Calculated properties

When Ca₂NH (calcium nitride hydride) in R-3m is calculated with DD-RSH-CAM, the computed smallest direct gap is 3.591 eV.
We ran r²SCAN on rock-salt barium oxide in Fm-3m and found that its mean electronic relative permittivity is 3.881, its long-wavelength refractive index (mean over directions) is 1.970 and its birefringence (extraordinary less ordinary index) is 0.000. Experimentally, BaO (Fm-3m) has an electronic permittivity of 4 (298 K) and a refractive index of 1.98 (at 589 nm, made by fusion).
When CoB (cobalt monoboride) in Cmcm is calculated with PBEsol+DMFT, the largest lasting moment of a d shell in the paramagnet is 0.106 μB, the largest instantaneous moment of a d shell is 1.411 μB and the mass enhancement of the quasiparticles is 1.311.
When YGe₂TaO₈ in I-4m2 is calculated with r2SCAN+D3(BJ), the lowest optical phonon at the zone centre (negative if imaginary) is 83.31 cm⁻¹, the mean electronic relative permittivity is 4.149, the long-wavelength refractive index (mean over directions) is 2.037 and the birefringence (extraordinary less ordinary index) is 0.130.
When Li2LaAlO4 in I-42m (+1.6% biaxial strain in the (110) plane) is calculated with r2SCAN+D3(BJ), the energy relative to the unstrained cell is 3.232 meV/atom and the mean in-plane stress, positive in tension is 2.830 GPa.
We ran BLYP on NaSe (sodium diselenide) in Immm and found that its energy of formation is -0.95 eV/atom. When NaSe (P-62m) is measured, the formation enthalpy is -46.4 kcal/mol, or -1.01 eV/atom (298 K).
We ran GGA-PBEsol on ordered ZnSe₀.₆Te₀.₄ in Imm2 and found that its mean electron mass is 0.09 m_e.
We ran GGA-PBEsol on vacancy-ordered double perovskite Rb2SnCl6 in Fm-3m and found that its computed band gap is 2.44 eV. When it is measured, the optical gap is 4.42 eV (powder, diffuse reflectance).
We ran AM05 on HfPbGe₂O₈ in C2/m (fixed HfSnGe₂O₈ cell) and found that its computed smallest direct gap is 1.298 eV.
We ran r²SCAN on the cesium rubidium lithium iodide CsRbLi₂I₄ in Imm2 ((100)-plane biaxial strain: +1%) and found that its longest distance from Cs to its first shell of neighbours is 4.832 Å and its strain normal to the (100) plane is -0.728 %.
We ran HSE on NiCu3In2 in P-3m1 and found that its volume is 14.7 Å³/atom.
When the iron palladium boride Fe₃PdB₂ in Fmm2 is calculated with GGA-PBEsol (remark: without LO-TO splitting), the top optical phonon is 520 cm-1.
We ran GGA-PBEsol on ZnCd₂SeTe₂ in P3m1 and found that its density is 5.732 g/cm³, its mean distance to the nearest neighbour is 2.665 Å, its lattice constant a is 4.389 Å, its lattice constant c is 10.84 Å and its mean distance from the Zn site to its 4 nearest neighbours is 2.610 Å.
When FeIn2 in Fmmm (on the lattice of FeSn2) is calculated with vdW-DF-cx, the net moment is 0.00 μB/atom.
We ran GGA-PBEsol on intermetallic ErAuCu₄ in F-43m ((001)-plane biaxial strain: +2.4%) and found that its density is 11.68 g/cm³, its mean distance to the nearest neighbour is 2.589 Å, its shortest distance from Cu to its first shell of neighbours is 2.454 Å, its longest distance from Cu to its first shell of neighbours is 2.545 Å and its strain normal to the (001) plane is -2.425 %.
When Bi3AsSe6 in R3m (+2% biaxial strain in the (0001) plane, other dimensions held) is calculated with HSE06+D3(BJ), the computed band gap is 0.54 eV.
We ran r²SCAN on AgAlS₂ (silver aluminum sulfide) in P3m1 and found that its energy of formation is -0.85 eV/atom.
We ran SevenNet-l3i5 (machine-learned potential) on the tin lead silicide Sn₃PbSi in R3m and found that its elastic constant C44 is 7.56 GPa, its Poisson's ratio (Hill average) is 0.382, its longitudinal speed of sound in a polycrystal is 2.864 km/s, its transverse speed of sound in a polycrystal is 1.252 km/s and its elastic Debye temperature is 129.4 K.
When the zinc silicide Zn₂Si in Fm-3m ((001) biaxial strain, ε∥ = +2%, ε⊥ = 0) is calculated with LDA (remark: without LO-TO splitting), the top optical phonon is 236 cm-1.
We ran PBE0 on monoclinic zirconia and found that its computed band gap is 5.97 eV. As measured, ZrO2 (P21/c) has a band gap of 5.3 eV.
When the strontium silver sulfide SrAg₂S₂ in I4/mmm is calculated with WC (remark: doubtful), the hole mass (harmonic mean over directions) is 0.559 m_e.
When CrMn2Ni in Fm-3m (+3.6% biaxial strain in the (001) plane) is calculated with LDA (remark: doubtful), the density of states within about 0.2 eV of the Fermi level is 1.512 states/eV per atom, the mean Fermi velocity is 1.875 10⁵ m/s, the spin polarisation near the Fermi level is -28.54 %, the largest spin moment on one atom is 1.784 μB, the energy relative to the unstrained cell is 16.91 meV/atom and the mean in-plane stress, positive in tension is 7.586 GPa.
When the titanium vanadium silicide TiVSi₂ in Immm is calculated with MACE-MPA-0 (machine-learned potential), the energy of formation is -0.41 eV/atom.
When Ge2Sn4SiC in Amm2 is calculated with r²SCAN (remark: without LO-TO splitting), the top optical phonon is 488 cm-1.
We ran HSE on In₅GaAs₂Sb₄ in C2 ((001)-plane biaxial strain: +3%) and found that its computed band gap is 0.00 eV.
When intermetallic Mg₂ScPt₃ in P4/mmm is calculated with GGA-PBEsol, the bulk modulus is 139 GPa.
When CsCdHgGaSe₄ in C2 is calculated with r²SCAN, the mean electron mass is 0.24 m_e.
We ran HSE06+D3 on OsO₄ (osmium tetroxide) in I-42m (at 8 gigapascals) and found that its computed band gap is 4.08 eV.
When the strontium oxide SrO₃ in Aea2 (at 10 gigapascals) is calculated with HSE06+BSE, the binding energy of the lowest direct exciton is 2.202 eV.
We ran LDA on GaAlSb2 in I-42d and found that its hole mass (harmonic mean over directions) is 0.116 m_e, its shear modulus (Hill average) is 31.91 GPa, its Young's modulus (Hill average) is 80.76 GPa, its energy relative to the P-4m2 structure is -3.85 meV/atom and its Poisson's ratio (Hill average) is 0.265.
When In₂Ga₂PAs₃ in R3m (at 1 gigapascals) is calculated with r²SCAN, the change in volume is -1.470 %.
When ordered HfSe₁.₇₅S₀.₂₅ in Cm is calculated with r2SCAN+rVV10, the density is 7.123 g/cm³, the mean distance to the nearest neighbour is 2.636 Å, the lattice constant a is 25.84 Å, the lattice constant b is 3.739 Å, the lattice constant c is 6.471 Å and the β of the conventional cell is 104.5 °.